Simulation summary

W2S3Te in P3m1; rev-vdW-DF2; formation energy: -0.68 eV per atom
PbSi3C2Ge2 in Cmm2; PBEsol; density of states within about 0.2 eV of the Fermi level: 0.274 states/eV per atom
AlB3N4 in Imm2; r2SCAN+D3(BJ); formation energy: -0.95 eV per atom
Cd6S5Se in P3m1, +0.8% (10-10) biaxial strain; HSE06@PBE; calculated smallest direct gap: 1.617 eV
naquite (FeSi); PBEsol; lattice constant a: 4.406 Å; density: 6.518 g/cm³; mean distance to the nearest neighbour: 2.260 Å [lab value: a = 4.495 Å, density = 6.1 g/cm³ (300 K)]
InGa3Te2Se2 in P3m1, ε_[0001] = +1%, uniaxial; HSE06@PBE (remark: doubtful: the step to a band edge, which was taken from another method's bands, may not hold here); calculated band gap: 0.26 eV
Ca3SnI8 in P3m1, -1% (0001) biaxial strain; rev-vdW-DF2; volume: 39.8 Å³ per atom
Sr2ZrRuO6 in I4/m, +3.6% (001) biaxial strain; TPSS; density of states within about 0.2 eV of the Fermi level: 0.258 states/eV per atom; spin polarisation near the Fermi level: -99.60 %; largest spin moment on one atom: 1.417 μB
CsLaBi in I4/mmm; MACE-MPA-0 (machine-learned potential) (remark: without LO-TO splitting); highest zone-center phonon frequency: 102 cm⁻¹
hexagonal Li3Sb in P63/mmc; LDA; mean electron effective mass: 0.27 electron masses
Ru3Ir in Pmm2; LDA; density of states within about 0.2 eV of the Fermi level: 0.837 states/eV per atom
cubic BaZrO3, ε_[001] = +2.25%, uniaxial; r2SCAN; volume: 15.1 Å³ per atom [lab value: unstrained BaZrO3 (Pm-3m): volume = 14.73 Å³/atom (diffraction)]
SiO2 in Fddd; MACE-MPA-0 (machine-learned potential); volume: 14.0 Å³ per atom [lab value: SiO2 (P3221): volume = 12.55 Å³/atom (diffraction)]
Zn8Se7Te in R3m, ε_[0001] = +1.5%, uniaxial; PBEsol; lattice constant a: 4.012 Å; lattice constant c: 80.06 Å; density: 5.372 g/cm³; mean distance to the nearest neighbour: 2.463 Å; shortest distance from Se to its first shell of neighbours: 2.441 Å; longest distance from Se to its first shell of neighbours: 2.461 Å
Ti2Pt2SiGe in P-4m2, -1.2% uniaxial strain along [100]; PET-OMAD-S (machine-learned potential); volume: 16.9 Å³ per atom
MoW3 in Fm-3m, +1% (001) biaxial strain; PBEsol; volume: 15.8 Å³ per atom
KLiH2Te2 in Pm; PBE; shortest distance from Li to its first shell of neighbours: 2.342 Å; longest distance from Li to its first shell of neighbours: 2.463 Å
GaAlN2 in P3m1; GW (G₀W₀@PBE); calculated smallest direct gap: 3.899 eV
anti-CdCl2-type Cs2O, -1.2% (0001) biaxial strain; PBEsol+D3(BJ); energy relative to the unstrained cell: 1.005 meV/atom; mean in-plane stress, positive in tension: -0.398 GPa
HgZn2O3 in R3, +2.4% (0001) biaxial strain; PBEsol; volume: 13.8 Å³ per atom
ZrHf2TiSi4 in Pmm2; PET-OMAD-S (machine-learned potential); volume: 16.6 Å³ per atom
AlBN2 in P-3m1, at 2 GPa; PBE+D3(BJ); volume: 11.5 Å³ per atom
Sn2As2O7 in P21/c; MACE-MPA-0 (machine-learned potential); formation energy: -1.41 eV per atom
SnZnO2 in P4mm; PBE+D3(BJ) (remark: without LO-TO splitting); highest zone-center phonon frequency: 586 cm⁻¹